Computed values

| formula | space group | case | theory | remark | result | expt. |
|---|---|---|---|---|---|---|
| vacancy-compensated Y-doped Pca2₁ Hf0.5Zr0.5O2, Y on 6.25% of cation sites and vacancies on 1.56% of O sites | - | (001)-oriented film at +2% biaxial strain, single Hf15Zr15Y2O63 special quasirandom structure | r2SCAN+rVV10 | not checked against measurements | lattice parameter a 5.368 Å; b 5.156 Å; c-axis lattice constant 5.032 Å | - |
| AlN in the flat-layer P6_3/mmc-type hexagonal structure (planarity imposed), with Ca on 12.5% and Ge on 12.5% of cation sites | - | stress-free, Al36Ca6Ge6N48 SQS supercell, one configuration | r2SCAN+rVV10 | not checked against measurements | lattice parameter a 3.375 Å; c-axis lattice constant 4.284 Å | - |
| Yb-substituted wurtzite GaN (25% cation-site substitution) | - | stress-free, Ga36Yb12N48 SQS supercell, one configuration | hybrid DFT (HSE06) | not checked against measurements | lattice parameter a 3.332 Å; c-axis lattice constant 5.259 Å | - |
| AlN in the flat-layer P6_3/mmc-type hexagonal structure (planarity imposed), with Be on 12.5% and Si on 12.5% of cation sites | - | stress-free, Al36Be6Si6N48 SQS supercell, one configuration | r2SCAN+rVV10 | not checked against measurements | lattice parameter a 3.223 Å; c-axis lattice constant 4.151 Å | - |
| wurtzite AlN with Li on 16.7% of the cation sites and Ta on 16.7% of the cation sites | - | stress-free, one quasi-random Al32Li8Ta8N48 cell | DFT-PBEsol | not checked against measurements | lattice parameter a 3.237 Å; c-axis lattice constant 4.792 Å | - |
| wurtzite-type GaN with calcium substituted on 4.17% and silicon on 4.17% of the cation sites | - | stress-free, Ga44Ca2Si2N48 SQS supercell, one configuration | DFT (r2SCAN) | not checked against measurements | lattice parameter a 3.196 Å; c-axis lattice constant 5.198 Å | - |
| Ca-doped SrZrO3 perovskite (2 Ca replacing Sr per 8 f.u.) | - | single quasirandom supercell, fully relaxed at zero pressure, P21/m phase, pseudocubic lattice parameters a ≤ b ≤ c | r2SCAN+rVV10 | not checked against measurements | lattice parameter a 4.071 Å; lattice constant b 4.074 Å; c lattice parameter 4.086 Å; cell volume divided by the number of formula units 67.75 Å^3; mean angle subtended at a shared anion by adjacent octahedral cations 152.7 °; maximum deviation from 90° of the angles between lattice vectors 0.8 ° | - |
| wurtzite Ga0.75Sc0.25N with Gd on 4.17% of the cation sites | - | stress-free, one quasi-random Ga34Sc12Gd2N48 cell | r2SCAN+rVV10 | not checked against measurements | lattice parameter a 3.297 Å; c-axis lattice constant 5.207 Å | - |
| anatase-phase TiO2 | - | (100) film at +0.5% biaxial strain, space group Imma, the ideal anatase cell's axes | DFT (LDA) | not checked against measurements | lattice parameter a 3.727 Å; lattice constant b 3.761 Å; c lattice parameter 9.509 Å; cell volume divided by the number of formula units 33.32 Å^3 | - |
| Ga-substituted Al0.75Sc0.25N in the layered hexagonal phase, kept flat, with Ga at 16.7% cation-site occupancy | - | -1% biaxial strain relative to the wurtzite phase's (0001) plane, one Al28Sc12Ga8N48 SQS cell | DFT (r2SCAN) | not checked against measurements | lattice parameter a 3.199 Å; c-axis lattice constant 4.647 Å | - |
| wurtzite-type AlN with magnesium substituted on 16.7% and hafnium on 16.7% of the cation sites | - | (0001)-oriented film at +2% biaxial strain, single Al32Mg8Hf8N48 special quasirandom structure | DFT (r2SCAN) | not checked against measurements | lattice parameter a 3.304 Å; c-axis lattice constant 4.932 Å | - |
| layered hexagonal (held flat) GaN with Y on 8.33% of the cation sites | - | clamped to the wurtzite phase's (0001) plane at +1% biaxial strain, one quasi-random Ga44Y4N48 cell | r2SCAN+rVV10 | not checked against measurements | lattice parameter a 3.264 Å; c-axis lattice constant 4.986 Å | - |
| wz-AlN:Y (8.33 at.% of cations) with Y in unbroken [0001] columns | - | Al44Y4N48 cell at its equilibrium lattice parameters | DFT (LDA) | not checked against measurements | lattice parameter a 3.145 Å; c-axis lattice constant 4.992 Å | - |
| tin-doped Hf0.5Zr0.5O2 in the polar Pca2_1 phase, Sn on 18.8% of cation sites | - | stress-free, Hf13Zr13Sn6O64 SQS supercell, one configuration | DFT (r2SCAN) | not checked against measurements | lattice parameter a 5.322 Å; b 5.036 Å; c-axis lattice constant 5.093 Å | - |
| polar orthorhombic (Pca21) Hf0.5Zr0.5O2 with Mg on 6.25% of the cation sites and compensating vacancies on 3.12% of the O sites | - | (111) film at 0% biaxial strain, one quasi-random Hf15Zr15Mg2O62 cell | DFT (r2SCAN) | not checked against measurements | lattice parameter a 5.246 Å; b 5.063 Å; c-axis lattice constant 5.077 Å | - |
| fluorite-type NbH2 | - | - | DFT (r2SCAN) | - | lattice parameter a 4.547 Å | a = 4.56 Å (fluorite) |
| cerium-doped HfO2 in the polar Pca2_1 phase, Ce on 6.25% of cation sites | - | (001)-oriented film at 0% biaxial strain, single Hf30Ce2O64 special quasirandom structure | DFT (r2SCAN) | not checked against measurements | lattice parameter a 5.268 Å; b 5.058 Å; c-axis lattice constant 5.089 Å | - |
| polar orthorhombic (Pca21) ZrO2 with Mg on 3.12% of the cation sites and compensating vacancies on 1.56% of the O sites | - | (111) film at +2% biaxial strain, one quasi-random Zr31MgO63 cell | r2SCAN+rVV10 | not checked against measurements | lattice parameter a 5.311 Å; b 5.103 Å; c-axis lattice constant 5.121 Å | - |
| rock salt AlN with Y on 25% of the cation sites | - | stress-free, one quasi-random Al36Y12N48 cell | DFT (LDA) | not checked against measurements | lattice parameter a 4.287 Å | - |
| Lu-substituted wurtzite GaN (8.33% cation-site substitution) | - | (0001)-oriented film at -1% biaxial strain, single Ga44Lu4N48 special quasirandom structure | DFT-PBEsol | not checked against measurements | lattice parameter a 3.193 Å; c-axis lattice constant 5.248 Å | - |
| Mg-substituted wurtzite ZnO (33.3% cation-site substitution) | - | (0001)-oriented film at -1% biaxial strain, single Zn32Mg16O48 special quasirandom structure | DFT (r2SCAN) | not checked against measurements | lattice parameter a 3.215 Å; c-axis lattice constant 5.228 Å | - |
| Pca21-phase HfO2 doped with 12.5% Al and 6.25% Ti (cation-site basis) and containing 3.12% compensating O vacancies (O-site basis) | - | stress-free, Hf26Al4Ti2O62 SQS supercell, one configuration | DFT (LDA) | not checked against measurements; the polar phase is strongly distorted | lattice parameter a 5.142 Å; b 4.920 Å; c-axis lattice constant 4.970 Å | - |
| lithium and vanadium co-doped AlN, rocksalt phase, at 4.17% and 4.17% of the cation sites, respectively | - | stress-free, Al44Li2V2N48 SQS supercell, one configuration | r2SCAN+rVV10 | not checked against measurements | lattice parameter a 4.045 Å | - |
| ordered Mg0.5Cd0.5Ag | Fm-3m, #225 | - | DFT-PBEsol | - | lattice parameter a 6.583 Å | a = 6.639 Å (diffraction) |
| Lu-substituted wurtzite GaN (33.3% cation-site substitution) | - | (0001)-oriented film at -2% biaxial strain, single Ga32Lu16N48 special quasirandom structure | DFT-PBEsol | not checked against measurements | lattice parameter a 3.292 Å; c-axis lattice constant 5.377 Å | - |
| layered hexagonal (held flat) ZnO with Mg on 50% of the cation sites, with the dopants filling whole columns along c | - | stress-free, Zn24Mg24O48 cell | DFT (r2SCAN) | not checked against measurements | lattice parameter a 3.467 Å; c-axis lattice constant 4.281 Å | - |
| vacancy-compensated Mg-doped Pca2₁ ZrO2, Mg on 6.25% of cation sites and vacancies on 3.12% of O sites | - | (111)-oriented film at 0% biaxial strain, single Zr30Mg2O62 special quasirandom structure | r2SCAN+rVV10 | not checked against measurements | lattice parameter a 5.235 Å; b 5.046 Å; c-axis lattice constant 5.101 Å | - |
| wurtzite-type GaN with calcium substituted on 4.17% and niobium on 2.08% of the cation sites | - | stress-free, Ga45Ca2NbN48 SQS supercell, one configuration | DFT (r2SCAN) | not checked against measurements | lattice parameter a 3.215 Å; c-axis lattice constant 5.213 Å | - |
| rock salt Al0.75Sc0.25N with Zr on 6.25% of the cation sites and compensating vacancies on 2.08% of the cation sites | - | stress-free, one quasi-random Al32Sc12Zr3N48 cell | r2SCAN+rVV10 | not checked against measurements | lattice parameter a 4.218 Å | - |
| polar orthorhombic (Pca21) Hf0.5Zr0.5O2 with V on 12.5% of the cation sites and N on 6.25% of the anion sites | - | stress-free, one quasi-random Hf14Zr14V4O60N4 cell | DFT (r2SCAN) | not checked against measurements | lattice parameter a 5.328 Å; b 5.018 Å; c-axis lattice constant 5.072 Å | - |
| silicon-doped HfO2 in the polar Pca2_1 phase, Si on 6.25% of cation sites | - | (111)-oriented film at +2% biaxial strain, single Hf30Si2O64 special quasirandom structure | DFT-PBEsol | not checked against measurements; the polar phase is strongly distorted | lattice parameter a 5.309 Å; b 5.036 Å; c-axis lattice constant 5.023 Å | - |
| vacancy-compensated Ga-doped Pca2₁ Hf0.5Zr0.5O2, Ga on 6.25% of cation sites and vacancies on 1.56% of O sites | - | (001)-oriented film at 0% biaxial strain, single Hf15Zr15Ga2O63 special quasirandom structure | r2SCAN+rVV10 | not checked against measurements | lattice parameter a 5.243 Å; b 5.027 Å; c-axis lattice constant 5.060 Å | - |